Crystal & Space group & System & Theory & Remark & Result & measured \\
\hline
fcc actinium & - & - & r2SCAN & - & lattice parameter along the a axis 5.693 angstrom; D$_{calc}$ 8.173 g/cc; average nearest-neighbour interatomic distance 4.026 angstrom; average bond length from Ac to its 12 closest atoms 4.026 angstrom & Ac (fcc, Fm-3m): density = 10.1 g/cm³ \\
FeGa & R$\bar{3}$m & - & PBEsol & - & lattice parameter along the a axis 12.24 angstrom; length of lattice vector c 7.567 angstrom & a = 12.437, c = 7.764 Å (powder diffraction refinement) \\
RbK2I3 & P-3m1 & - & HSE06 & - & lattice parameter along the a axis 5.120 angstrom; length of lattice vector c 12.56 angstrom; D$_{calc}$ 3.171 g/cc; average nearest-neighbour interatomic distance 3.604 angstrom; closest atom–atom distance 3.586 angstrom & - \\
BaIrPtO6 & P312 & - & r2SCAN & - & lattice parameter along the a axis 5.287 angstrom; length of lattice vector c 5.731 angstrom; D$_{calc}$ 7.428 g/cc; average nearest-neighbour interatomic distance 2.040 angstrom; average bond length from O to its 2 closest atoms 1.981 angstrom & - \\
Co3TeO6 & R3 & Li substituting for Co (site 3 of 3), 1 in 12 & PBEsol & not the ground state & lattice parameter along the a axis 5.112 angstrom; length of lattice vector c 13.76 angstrom; mean dopant-site bond length (CN = 6) 2.162 angstrom; relative change in volume per atom -0.807 % & - \\
AgS$_2$ & Cc & Cl on the S site (site 3 of 4), 1 in 32 & r2SCAN & - & lattice parameter along the a axis 6.389 angstrom; b-axis lattice constant 11.22 angstrom; length of lattice vector c 7.809 angstrom; avg. dopant–NN distance 2.525 angstrom; relative change in volume per atom 0.539 % & - \\
In$_3$GaAs$_4$ & Amm2 & Ge on the Ga site, 1 in 4 & r2SCAN & - & lattice parameter along the a axis 4.270 angstrom; b-axis lattice constant 16.97 angstrom; length of lattice vector c 12.02 angstrom; mean dopant-site bond length (CN = 4) 2.537 angstrom; relative change in volume per atom 0.931 % & - \\
NbCo3 & - & (0001) film, about 14 Å thick & PBEsol & - & lattice parameter along the a axis 5.092 angstrom; average nearest-neighbour interatomic distance 2.461 angstrom; height difference Δz between the highest and lowest atoms 12.28 angstrom & - \\
Mg$_3$Zn$_8$Al & Cm & - & r2SCAN & - & lattice parameter along the a axis 8.888 angstrom; b-axis lattice constant 5.132 angstrom; length of lattice vector c 8.842 angstrom & - \\
Co$_2$AgAl$_3$ & P4/mmm & - & r2SCAN & - & lattice parameter along the a axis 2.810 angstrom; length of lattice vector c 9.810 angstrom & - \\
Mg$_2$BiVO$_6$ & Cmcm & Se on the O site (4-fold site), 1 in 24 & r2SCAN & - & lattice parameter along the a axis 8.014 angstrom; b-axis lattice constant 12.48 angstrom; length of lattice vector c 5.555 angstrom; mean dopant-site bond length (CN = 4) 2.568 angstrom; relative change in volume per atom 4.596 % & - \\
V$_2$MoMn & P4/mmm & Fe on the Mn site, 1 in 8 & r2SCAN & - & lattice parameter along the a axis 4.185 angstrom; length of lattice vector c 2.973 angstrom; mean dopant-site bond length (CN = 8) 2.574 angstrom; relative change in volume per atom -0.076 % & - \\
Fe2Ru4InGa & P4/mmm & - & PBEsol & - & lattice parameter along the a axis 4.235 angstrom; length of lattice vector c 6.104 angstrom; D$_{calc}$ 10.63 g/cc; average nearest-neighbour interatomic distance 2.583 angstrom; average bond length from In to its 14 closest atoms 2.816 angstrom & - \\
iron vanadate (FeVO$_4$) & Pnc2 & - & r2SCAN & not the ground state & lattice parameter along the a axis 4.800 angstrom; b-axis lattice constant 4.467 angstrom; length of lattice vector c 5.601 angstrom & - \\
HfTi4NbN6 & P4/mmm & Zr substituting for Ti (site 2 of 2), 1 in 16 & PBEsol & - & lattice parameter along the a axis 3.054 angstrom; length of lattice vector c 12.92 angstrom; mean dopant-site bond length (CN = 6) 2.216 angstrom; relative change in volume per atom 1.035 % & - \\
Ca2Cu2PAs & P-6m2 & - & r2SCAN & - & lattice parameter along the a axis 4.087 angstrom; length of lattice vector c 7.918 angstrom & - \\
La$_4$Te$_2$SeS & P2/m & - & r2SCAN & - & lattice parameter along the a axis 7.611 angstrom; b-axis lattice constant 4.380 angstrom; length of lattice vector c 7.750 angstrom; D$_{calc}$ 6.265 g/cc; average nearest-neighbour interatomic distance 3.036 angstrom; conventional unit-cell parameter β 109.0 ° & - \\
cobalt aluminide (CoAl) & P3m1 & - & PBEsol & - & lattice parameter along the a axis 2.658 angstrom; length of lattice vector c 16.36 angstrom & - \\
LaNi$_3$Cu$_2$ & P6/mmm & Co on the Cu site, 1 in 12 & r2SCAN & - & lattice parameter along the a axis 5.044 angstrom; length of lattice vector c 3.933 angstrom; mean dopant-site bond length (CN = 6) 2.430 angstrom; relative change in volume per atom -0.052 % & - \\
Sc3ZnAl3Ge2 & P31m & Si substituting for Ge, 1 in 6 & r2SCAN & - & lattice parameter along the a axis 6.790 angstrom; length of lattice vector c 3.941 angstrom; mean dopant-site bond length (CN = 9) 2.758 angstrom; relative change in volume per atom -0.410 % & - \\
inverse spinel nickel ferrite & Imma & Cr on the Ni site, 1 in 4 & r2SCAN & - & lattice parameter along the a axis 5.953 angstrom; b-axis lattice constant 5.929 angstrom; length of lattice vector c 8.363 angstrom; mean dopant-site bond length (CN = 6) 1.999 angstrom; relative change in volume per atom 0.043 % & - \\
tetragonal yttrium dicarbide & - & - & r2SCAN & - & lattice parameter along the a axis 3.674 angstrom; length of lattice vector c 6.189 angstrom & a = 3.664, c = 6.169 Å (diffraction) \\
In$_2$Al$_5$As$_6$Sb & Cm & Sn on the Al site (site 1 of 5), 1 in 10 & r2SCAN & - & lattice parameter along the a axis 18.25 angstrom; b-axis lattice constant 4.197 angstrom; length of lattice vector c 10.16 angstrom; mean dopant-site bond length (CN = 4) 2.706 angstrom; relative change in volume per atom 2.478 % & - \\
Fe$_7$Co & R$\bar{3}$m & - & r2SCAN & - & lattice parameter along the a axis 4.035 angstrom; length of lattice vector c 19.75 angstrom & - \\